Calculated properties

monoclinic Mg₇Si₄O₁₄(OH)₂ [C2] was studied in revPBE, where its volume equals 9.9 Å^3/atom. When Mg7Si4O14(OH)2 (Pmma) is measured, the volume is 9.28 Å³/atom (diffraction). monoclinic Tl₂Hg₃S₄ [C2/c] was studied in vdW-DF3-opt2, where its volume equals 25.9 Å^3/atom. Experiment gives it a volume of 25.07 Å³/atom (293 K, diffraction). α-BeCl₂ [Ibam] was studied in PET-MAD (a learned potential that was trained on r²SCAN), at its own relaxed structure and not DFT's, where its volume equals 23.1 Å^3/atom. Measurements on BeCl2 (Ibam) find a volume of 22.58 Å³/atom (diffraction). defect chalcopyrite ZnIn₂Te₄ was studied in r²SCAN+rVV10, where its volume equals 33.4 Å^3/atom. B2 TiCo was studied in B3LYP, where its volume equals 13.9 Å^3/atom. monoclinic Cs₂CO₃ [P2₁/c] was studied in MS2, where its volume equals 21.5 Å^3/atom. As measured, Cs2CO3 (P21/c) has a volume of 21.21 Å³/atom (diffraction). Within PBE+D3, aragonite-type BaCO₃ is found to have a volume of 15.3 Å^3/atom. Measurements on it find a volume of 15.23 Å³/atom (diffraction). La4FeSb2S10 [Pbcm] was studied in PBE+D3, where its volume equals 21.6 Å^3/atom. Experimentally, it has a volume of 22.43 Å³/atom (293 K, diffraction).